First-principles data

r2SCAN gives CrN$_2$(10-13) (space group P6$_3$/mmc, #194) (NSP calculation) a surface energy of 2.68 J/m².

r2SCAN gives CuNi$_9$V$_2$ (space group P4/mmm, #123) a formation energy from the elements of -0.14 eV per atom.

r²SCAN+U predicts that Mg$_{11}$Mn$_2$O$_{13}$ (space group Immm, #71) has a K$_0$ of 165 GPa.

r2SCAN predicts that Hf$_3$Se$_4$ (space group P6$_3$/m, #176) has a net magnetic moment μ of 0.00 Bohr magnetons per atom.

r²SCAN+rVV10 gives BrCa$_2$N (space group R-3m, #166) a formation energy from the elements of -1.68 eV per atom.

r²SCAN+U predicts that Mn4O(PO4)2 (space group P21/c) has a shear elastic modulus of 37 GPa and a Young's modulus of 100 GPa.

r²SCAN+U gives alpha-FeSO4 (space group Cmcm) a formation energy from the elements of -1.64 eV per atom. When it is measured, the formation enthalpy is -932 kJ/mol (powder, 298.15 K, enthalpy of solution).

r2SCAN predicts that Be$_{15}$Cu$_8$Ta$_6$ (space group Fm-3m, #225) has a formation energy from the elements of -0.23 eV per atom.

HSE06 predicts that B$_2$K$_2$O$_6$Zr (space group R-3m, #166) has a computed band gap of 5.30 eV.

r2SCAN gives the (310) surface of Cu2SnSe2S (space group Cmc21) a surface energy of 0.32 J/m².

G₀W₀@HSE06 predicts that Ge$_3$Se$_4$ (space group P2$_1$2$_1$2$_1$, #19) (start: HSE06) has a smallest direct quasiparticle gap from G0W0 on top of HSE06 of 1.43 eV and a G0W0 offset of the lowest direct gap above the band gap (HSE06 starting point) of 0.14 eV.

r2SCAN predicts that AuNi$_4$Sc (space group F-43m, #216) (remark: the magnetic order is undecided) has a net magnetic moment μ of 0.20 Bohr magnetons per atom.

r²SCAN+D4 predicts that CF$_2$O$_3$S$_2$ (space group P3$_1$21, #152) has a net magnetic moment μ of 0.00 Bohr magnetons per atom.

diffusion Monte Carlo on cohesion (with LDA's fixed nodes) gives aluminate sodalite Al$_6$O$_{12}$SSr$_4$ a DMC atomization energy per atom of 6.09 eV per atom.

r²SCAN+rVV10 predicts that Heusler AlCo$_2$Nb (space group Fm-3m, #225) has an E$_{AFM}$ − E$_{FM}$ at the same geometry of 129.8 meV per magnetic atom, a change in E$_{AFM}$ − E$_{FM}$ per 1% volume expansion of -3.04 meV per magnetic atom, a moment magnitude with parallel spin alignment relative to that with antiparallel alignment of 0.93 and a volume expansion with ferromagnetically aligned spins relative to antiferromagnetically aligned spins of -0.92 %.

r²SCAN+rVV10 predicts that S$_5$Sn$_2$Tl$_2$(10-1) (space group C2/c, #15) has a surface energy of 0.36 J/m².

HSE06 predicts that CuScSe2 (space group C2/m) has a computed band gap of 1.47 eV.

r²SCAN+rVV10 predicts that AgAs$_2$In$_3$S$_2$(001) (space group P-4m2, #115) (remark: may be polar) has a surface energy of 0.96 J/m².

r²SCAN+rVV10 predicts that AlCr$_3$Mn$_2$Se$_8$ (space group R-3m, #166) has a computed band gap of 0.65 eV.

r2SCAN gives CeCoSi$_3$ (space group I4mm, #107) a crystal density of 5.87 g/cm^3, an E$_{compound}$ − E$_{competing}$ phases of -29 meV per atom, a cohesive energy (E$_{coh}$) of 5.19 eV per atom and a density of states at the Fermi level of 0.58 per eV per atom.

r²SCAN+DMFT at 600 K with a fixed double counting, paramagnetic gives Al$_5$Fe (space group I4/mcm, #140) (double counting: fixed, kelvin: 600) a paramagnetic DMFT band gap of 0.0 eV.

r²SCAN+rVV10 predicts that BeH$_5$Na$_3$ (space group I4/mcm, #140) has a shear elastic modulus of 20 GPa and a Young's modulus of 50 GPa.

r2SCAN gives Si$_4$Ti$_5$ (space group Pnma, #62) a K$_0$ of 150 GPa.

r²SCAN0 gives KLu3F10 (space group Fm-3m) a net magnetic moment μ of 0.00 Bohr magnetons per atom.